First-principles data

Al2Ag2La (#139) (-0.75% biaxial strain parallel to (110)) was studied in r2SCAN meta-GGA, where its volume equals 21.4 Å³ per atom. Within DFT-LDA, Ag3CuSi2Se6 (#1) (under 0.5 GPa pressure) is found to have a volume of 22.3 Å³ per atom. Ga2ZnS2Te2 (#1) was studied in PBEsol+U, where its volume equals 24.9 Å³ per atom. Within DFT (PBEsol), α-silver gallium oxide is found to have a volume of 11.9 Å³ per atom. Measurements on AgGaO2 (Pna21) find a volume of 13.59 Å³/atom (293 K, diffraction).